When TiS2 (C6, P-3m1) is measured, the electron mass is 1.5 m_e (single crystal, 9e+20 carriers per cm³, 298 K, n-type, Ti-rich). When TiS2 (R-3m) is calculated with r²SCAN+D4, the DOS effective mass of electrons mde is 2.33 mₑ, the minimum energy separation to the next conduction band for states near the CBM is 1.39 eV, the lightest principal electron mass is 0.53 mₑ, the largest principal value of the conduction-band effective mass tensor is 2.06 mₑ, the splitting between the lowest and next conduction bands at the conduction band minimum is 1.49 eV and the hole DOS mass is 0.83 mₑ.
When Li2MgZrF8 (I-4) is calculated with DFT-LDA, the mean atomic volume is 10 A^3/atom.
We ran r2SCAN meta-GGA on Ba2MoO5 (P21/c) and found that its computed electronic band gap is 2.2 eV.
We ran r2SCAN meta-GGA on CsBa4Nb3O12 (R-3m) and found that its volumetric mass density is 5.21 g/cc and its cohesive energy is 6.15 eV/atom.
We ran DD-r²SCANH with spin-orbit coupling on PdBrCl (P21/c) and found that its energy by which the lowest direct gap exceeds the band gap with the DD-r2SCANH functional is 0.05 eV.
We ran DFT (PBEsol) on Li4BaZn4 (P-3m1) and found that its volumetric mass density is 4.00 g/cc and its electronic density of states at the Fermi level N(EF) is 0.48 per eV per atom.
We ran HSE06 hybrid DFT on orthorhombic CaTiO3 (Pnma) and found that its net spin moment is 0.0 μ_B/atom.
We ran HSE06 hybrid DFT on CsNb2HO5 (P41) and found that its computed Eg^dir is 3.95 eV.
We ran r2SCAN meta-GGA on ilmenite-type MgGeO3 (R-3) and found that its ion-clamped dielectric constant is 3.38, its lowest optical phonon frequency ω_opt(Γ) is 204 cm⁻¹, its highest phonon frequency at Γ with the non-analytical term correction is 758 cm⁻¹ and its mean polar phonon frequency is 381 cm⁻¹.
Measurements on PbI2 (P-3m1) find a density of 6.2 g/cm³ (300 K). We ran rev-vdW-DF2 on 6R-PbI2 (R-3m) and found that its volumetric mass density is 5.41 g/cc and its energy relative to competing phases is 29 meV/atom.
We ran DFT (PBE) on TmAg2AsS4 (P2) (gap: HSE06, wavelength: 589, thickness: 500) (remark: 4f levels left out) and found that its computed Kane energy at the minimum direct band gap is 0.61 eV.
When tetragonal YC2 is calculated with linear response in r²SCAN, the λep is 0.57.
We ran r2SCAN meta-GGA on Hg2MoO4·H2O (P1) and found that its volumetric mass density is 5.59 g/cc, its energy relative to competing phases is 59 meV/atom and its cohesive energy is 3.76 eV/atom.
We ran r²SCAN+rVV10 on BaPbF6 (C2/m) and found that its net spin moment is 0.0 μ_B/atom.
When LuCuSeS (P21/m) is calculated with r²SCAN+D4, the CBM effective mass is 0.73 mₑ.
When HfN6 (P63/m) is calculated with r2SCAN meta-GGA, the enthalpy of formation is 0.0 eV/atom.
We ran r2SCAN meta-GGA on K2NaCl3 (Cmmm) and found that its computed electronic band gap is 5.6 eV.
When KAsS2 (C2/c) is calculated with r²SCAN+rVV10, the enthalpy of formation is -0.7 eV/atom.
When Li4ZnP2 (R3m) is calculated with a calculation of effective masses (r²SCAN on HSE06's structure, without spin-orbit coupling), the averaged hole mass from the r2SCAN meta-GGA is 0.43 mₑ, the DOS effective mass of electrons mde is 0.85 mₑ, the lightest principal electron mass is 0.37 mₑ, the largest principal value of the conduction-band effective mass tensor is 0.47 mₑ, the splitting between the lowest and next conduction bands at the conduction band minimum is 1.73 eV and the hole DOS mass is 0.85 mₑ.
When Na2NiO2 (Cmc21) is calculated with r²SCAN+rVV10, the enthalpy of formation is -1.4 eV/atom.
In the lab, NiAs2 (Pnnm) shows a volume of 16.29 Å³/atom (diffraction). We ran DFT (PBEsol) on NiAs2 (Fm-3m) and found that its mean atomic volume is 16 A^3/atom.
We ran r2SCAN meta-GGA on Y3Ge3Si2 (P-62m) and found that its volumetric mass density is 5.38 g/cc, its energy relative to competing phases is 6 meV/atom, its cohesive energy is 4.91 eV/atom and its electronic density of states at the Fermi level N(EF) is 0.48 per eV per atom.
We ran HSE06 hybrid DFT on TlAlF4 (I4/mcm) and found that its net spin moment is 0.0 μ_B/atom.
When YThP2 (R-3m) is calculated with r2SCAN meta-GGA, the mean atomic volume is 24 A^3/atom.
When orthorhombic BaBr2 is calculated with r2SCAN meta-GGA, the computed electronic band gap is 4.8 eV.
When Cs2RbSbO3 (P213) is calculated with r2SCAN meta-GGA, the volumetric mass density is 4.50 g/cc, the energy relative to competing phases is 15 meV/atom and the cohesive energy is 3.51 eV/atom.
When K2PdBrF3 (Amm2) is calculated with r2SCAN meta-GGA, the orientation-averaged dn/dp is 32.30 10⁻³ per GPa, the largest stress-optical coefficient is 42.95 per TPa and the maximum acousto-optical figure of merit n⁶p²/(ρv³) for longitudinal sound waves is 94.6 10⁻¹⁵ s³/kg.
In experiments on FePt3 (Pm-3m), the formation enthalpy is -82.6 kJ/mol (give or take 0.024). When isoferroplatinum (FePt3) is calculated with r2SCAN meta-GGA, the enthalpy of formation is -0.3 eV/atom.
When Nb2BS2 (R-3m) is calculated with r²SCAN+D3, the enthalpy of formation is -0.9 eV/atom.
When TaC2O4 (Fmmm) is calculated with r²SCAN, of the electrons alone, at long wavelengths, the double refraction is 0.177 and the refractive index n is 1.972.
We ran r2SCAN meta-GGA on ZrNbTc (I4mm) and found that its r2SCAN electron-phonon resistivity at 300 K in the lowest-resistivity direction is 9.51 uOhm cm.
We ran r2SCAN meta-GGA on Li2TlLuO4 (P21/m) (remark: without LO-TO splitting) and found that its highest optical phonon frequency at Γ is 652 cm⁻¹.